Calculated properties

Calculations on UTcC2 [Pnma] with DFT-r2SCAN yield an a of 5.589 Å, a length of lattice vector b of 3.155 Å, a c of 11.01 Å, a theoretical density of 12.31 g/cm³, an avg. NN distance r_NN of 2.169 Å and a shortest interatomic distance of 2.091 Å. Experimentally, it has a = 5.4, b = 3.22, c = 10.9 Å (on the paper's own axes).